Calculated properties

Within SCAN, tetragonal Mo₄VSi₁₀ in I4/mmm is found to have a volume of 13 Å³ per atom.
Within PET-OMat-S (machine-learned potential), rhombohedral ZrHfAl₄C₅ in R3m ((0001)-plane biaxial strain: -1.5%) is found to have a volume of 12 Å³ per atom.
ferberite (FeWO4) in P2/c (+0.8% uniaxial strain along [001]) was studied in GGA-PBE, where its volume equals 11 Å³ per atom. When unstrained FeWO4 (P2/c) is measured, the volume is 11.13 Å³/atom (diffraction).
hexagonal SnCoAu₂ in P6̄m2 was studied in GGA-PBEsol (remark: not the ground state), where its volume equals 19 Å³ per atom.
Within PBEsol+D3, rhombohedral ordered Mg₀.₁₂₅Cd₀.₈₇₅O in R3m is found to have a volume of 15 Å³ per atom.
Within PET-OMat-S (machine-learned potential), CdSnSeTe in R3m is found to have a volume of 29 Å³ per atom.
Within r²SCAN, ThRu3Si2 in P6/mmm (+1% biaxial strain in the (11-20) plane) is found to have a volume of 17 Å³ per atom.
trigonal MnCdTe₂ in P3̄m1 was studied in DFT-LDA, where its volume equals 25 Å³ per atom.
hexagonal Pb₄CdS₅ in P6̄m2 was studied in GGA-PBEsol, where its volume equals 30 Å³ per atom.
SnGe5 in Imm2 (+1.6% biaxial strain in the (100) plane) was studied in GFN1-xTB (tight binding), where its volume equals 26 Å³ per atom.
Within r²SCAN, C15 ZrV2 in Fd-3m is found to have a volume of 17 Å³ per atom. As measured, ZrV2 (Fd-3m) has a volume of 17.09 Å³/atom (diffraction).
orthorhombic ordered PdGe₀.₅Si₀.₅ in Pmc2₁ (-1% [001] uniaxial strain) was studied in GGA-PBEsol, where its volume equals 15 Å³ per atom.
marcasite-type RuP2 in Pnnm (+3% uniaxial strain along [100]) was studied in GGA-PBEsol, where its volume equals 15 Å³ per atom. Experiment gives unstrained RuP2 (Pnnm) a volume of 14.42 Å³/atom (diffraction).
rhombohedral yttrium orthoaluminate in R3̄c ((0001)-plane biaxial strain: +1%) was studied in PW91, where its volume equals 11 Å³ per atom. Experimentally, unstrained YAlO3 (P63/mmc) has a volume of 12.34 Å³/atom (diffraction).
TiSiN2O in Cc was studied in r²SCAN, where its volume equals 14 Å³ per atom.
Within MACE-MPA-0 (machine-learned potential), L12 Rh₃Nb is found to have a volume of 15 Å³ per atom. Measurements on Rh3Nb (Pm-3m) find a volume of 14.34 Å³/atom (diffraction).